Calculated properties

At the PET-OMAD-S (machine-learned potential) level, cubic caesium lead bromide shows a volume of 40.5 Å³/atom. In the lab, it shows a volume of 40.45 Å³/atom (diffraction).
According to r²SCAN+D3(BJ), W2MoS6 (P3m1) has a volume of 17.9 Å³/atom.